Computed values

Within r2SCAN, CdPb2S2Se (Cm) is found to have an electron band mass of 0.26 m_e.

Experimentally, unstrained Ag2GeS3 (Cmc21) has a band gap of 1.98 eV (optical absorption edge). Within HSE03, Ag2GeS3 (Cc) (-1% (010) biaxial strain) is found to have a calculated VBM–CBM gap of 1.5 eV.